Calculated properties

* L12 PuPd3 (Pm-3m, no. 221): r2SCAN (remark: not the ground state) volume 17.6 Å³ per atom [measured: volume 17.29 Å³/atom (diffraction)]
* Mg2AgAlS4 (Aem2, no. 39): LDA (remark: doubtful: it includes the strain energy of another functional's geometry) energy of formation -1.17 eV per atom
* Co6Sn5Al (Cmmm, no. 65), biaxial ε_∥ = +1.2%, (010) plane: r2SCAN density of states within about 0.4 eV of the Fermi level 0.243 states/eV per atom, spin polarisation near the Fermi level 14.16 %, largest spin moment on one atom 1.028 μB, energy relative to the unstrained cell 2.152 meV/atom, mean in-plane stress, positive in tension 1.813 GPa
* Mn (Im-3m, no. 229), under 10 GPa: MS1 volume 10.0 Å³ per atom [measured: Mn (I-43m) at ambient pressure: volume 12.21 Å³/atom (298 K, diffraction)]